Simulation summary

With MACE-MPA-0 (machine-learned potential), we obtain for wurtzite BeO (P63mc) (remark: without LO-TO splitting) an ω$_{max}$(Γ) of 853 cm-1. Measurements on BeO (P63mc) find a highest zone-centre phonon of 1097 cm⁻¹ (bromellite, Raman).
With PET-OMat-S (machine-learned potential), we obtain for Ga$_{2}$Th (P6/mmm, no. 191) (ε$_{biax}$ = -1.5% in the (0001) plane) (remark: without LO-TO splitting) an ω$_{max}$(Γ) of 273 cm-1.
Calculations on LiCd2 (P6/mmm) with PET-OMat-S (machine-learned potential) (remark: without LO-TO splitting) yield an ω$_{max}$(Γ) of 188 cm-1.
With r²SCAN, we obtain for AuF$_{6}$Li (R$\bar{3}$, no. 148) (remark: without LO-TO splitting) an ω$_{max}$(Γ) of 627 cm-1.
With r²SCAN, we obtain for a 2D form of S$_{2}$Ti (remark: without LO-TO splitting) an ω$_{max}$(Γ) of 394 cm-1.
With WC, we obtain for MgTe (P6$_{3}$mc, no. 186) (remark: without LO-TO splitting) an ω$_{max}$(Γ) of 289 cm-1.
Calculations on Na2CdSe2 (Ibam) with PET-OMat-S+D3(BJ) (machine-learned potential) (remark: without LO-TO splitting) yield an ω$_{max}$(Γ) of 204 cm-1.
With PBEsol, we obtain for CsI$_{2}$Tl (P$\bar{3}$m1, no. 164) (remark: without LO-TO splitting) an ω$_{max}$(Γ) of 69 cm-1.
Calculations on NiHf2 (Fm-3m) with r²SCAN (remark: without LO-TO splitting) yield an ω$_{max}$(Γ) of 179 cm-1.
Calculations on CdMgNa$_{2}$ (P6$_{3}$/mmc, no. 194) (ε = +4.5% along [1$\bar{1}$00], all other strain components zero) with PBE (remark: without LO-TO splitting) yield an ω$_{max}$(Γ) of 185 cm-1.
Calculations on Al$_{5}$GaN$_{6}$ (R3, no. 146) with PBEsol (remark: without LO-TO splitting) yield an ω$_{max}$(Γ) of 717 cm-1.
Calculations on Zr3TiPt4Si4 (Pm) with PET-MAD-S 1.6 (machine-learned potential) (remark: without LO-TO splitting) yield an ω$_{max}$(Γ) of 388 cm-1.
With PBEsol, we obtain for tetragonal BaTiO3 (P4mm) (remark: without LO-TO splitting) an ω$_{max}$(Γ) of 523 cm-1. As measured, BaTiO3 (P4mm) has a highest zone-centre phonon of 520 cm⁻¹ (tetragonal perovskite, powder, 300 K, Raman spectroscopy).
With PBE, we obtain for HfO$_{4}$Si (Cmmm, no. 65) (ε$_{biax}$ = +2.4% in the (100) plane) (remark: without LO-TO splitting) an ω$_{max}$(Γ) of 802 cm-1. Measurements on unstrained HfO4Si (I41/amd) find a highest zone-centre phonon of 1018 cm⁻¹ (Raman spectroscopy).
Calculations on As$_{4}$In$_{5}$P (I$\bar{4}$, no. 82) (ε$_{biax}$ = +2% in the (001) plane) with PBE+D3(BJ) (remark: without LO-TO splitting) yield an ω$_{max}$(Γ) of 299 cm-1.
Calculations on Ag$_{5}$Cl$_{4}$F (I4/mmm, no. 139) with GFN1-xTB (tight binding) (remark: without LO-TO splitting) yield an ω$_{max}$(Γ) of 266 cm-1.
With PET-OMat-S (machine-learned potential), we obtain for C$_{6}$Ta$_{2}$VW$_{3}$ (Cm, no. 8) (remark: without LO-TO splitting) an ω$_{max}$(Γ) of 652 cm-1.
With PET-OMat-S (machine-learned potential), we obtain for a 2D form of Sc$_{2}$SnTe$_{4}$ (remark: without LO-TO splitting) an ω$_{max}$(Γ) of 238 cm-1.
Calculations on Sb2Te3 (R-3m) (+3% uniaxial strain along [11-20]) with PET-OMat-S+D3(BJ) (machine-learned potential) (remark: without LO-TO splitting) yield an ω$_{max}$(Γ) of 156 cm-1. Experimentally, unstrained Sb2Te3 (rhombohedral, R-3m) has a highest zone-centre phonon of 165 cm⁻¹ (Raman spectroscopy).
With PBE, we obtain for ClCu$_{3}$S$_{3}$Te (R3m, no. 160) (ε$_{biax}$ = +0.5% in the (11$\bar{2}$0) plane) (remark: without LO-TO splitting) an ω$_{max}$(Γ) of 331 cm-1. In the lab, unstrained ClCu3S3Te (R3m) shows a highest zone-centre phonon of 359 cm⁻¹ (powder, Raman).
Calculations on CaF2-type CoSi$_{2}$ (ε$_{biax}$ = +1.6% in the (110) plane) with GFN1-xTB (tight binding) (remark: without LO-TO splitting) yield an ω$_{max}$(Γ) of 329 cm-1.
With PBE, we obtain for WC-type MoP (remark: without LO-TO splitting) an ω$_{max}$(Γ) of 399 cm-1. When it is measured, the highest zone-centre phonon is 409 cm⁻¹ (single crystal, Raman at room temperature).
With PBEsol, we obtain for As$_{2}$GaIn$_{2}$P (P$\bar{4}$m2, no. 115) (remark: without LO-TO splitting) an ω$_{max}$(Γ) of 325 cm-1.
Calculations on Al$_{5}$GaP$_{6}$ (P31m, no. 157) with PET-MAD-S 1.6 (machine-learned potential) (remark: without LO-TO splitting) yield an ω$_{max}$(Γ) of 436 cm-1.